Computed values

r²SCAN predicts that AuPd2RhMg4 in R-3m, No. 166 (ε_[0001] = -1%, uniaxial) has a density of states within about 0.2 eV of the Fermi level of 0.401 states/eV per atom, an energy relative to the unstrained cell of 0.828 meV/atom and a uniaxial stress, positive in tension of -1.714 GPa.
MACE-MPA-0 (machine-learned potential) predicts that AuRuZrSc in P4mm, No. 99 has a bulk modulus of 120 GPa.
r²SCAN gives ZnPdZr2 in P4/mmm, No. 123 a density of states within about 0.2 eV of the Fermi level of 0.774 states/eV per atom, a mean Fermi velocity of 3.578 10⁵ m/s, a Drude plasma energy (mean over directions) of 4.453 eV, a Drude plasma energy (along c) of 4.716 eV, a resistivity times mean free path, ρλ (mean over directions) of 10.97 10⁻¹⁶ Ω m² and a resistivity times mean free path, ρλ (in the basal plane) of 12.12 10⁻¹⁶ Ω m².
GGA-PBEsol gives W3Zn2CdAl6 in Fmmm a volume of 15 Å³/atom.
r²SCAN predicts that MoMgTeO6 in P312, No. 149 (remark: without LO-TO splitting) has a top optical phonon of 714 cm-1.
EV93 gives CoVSi in F-43m, No. 216 a mean electron mass of 0.37 m_e.
r²SCAN gives RhZr in Pnma, No. 62 a density of 8.911 g/cm³, a mean distance to the nearest neighbour of 2.602 Å, a lattice constant a of 6.151 Å, a lattice constant b of 4.476 Å, a lattice constant c of 5.256 Å and a mean distance from the Rh site to its 12 nearest neighbours of 2.994 Å. Experiment gives it a = 6.63, b = 4.41, c = 5.38 Å (diffraction, on the paper's own axes).
DD-r2SCANH gives I8BrCl3 in P1, No. 1 (ε_biax = -2.25% in the (100) plane, all other strains zero) a calculated band gap of 2.6 eV.
MACE-MPA-0 (machine-learned potential) predicts that AlAuTe2 in I-42d, No. 122 has a shear modulus (Hill average) of 14.91 GPa, a Young's modulus (Hill average) of 40.47 GPa, an elastic constant C11 of 59.14 GPa, an elastic constant C12 of 39.60 GPa, an elastic constant C13 of 41.64 GPa and an elastic constant C33 of 60.85 GPa.
HISS predicts that PdBaGe3 in I4mm, No. 107 (-3% uniaxial deformation along [110], cell otherwise fixed) has a density of states within about 0.2 eV of the Fermi level of 0.295 states/eV per atom, an energy relative to the unstrained cell of 8.952 meV/atom and a uniaxial stress, positive in tension of -4.477 GPa.
r2SCAN+D3(BJ)-ATM+SOC predicts that AgAl2Sc3Se8 in R3m, No. 160 has a calculated smallest direct gap of 0.605 eV.
SevenNet-l3i5 (machine-learned potential) predicts that MnYSi in P4/nmm, No. 129 has an energy of formation of -0.6 eV/atom.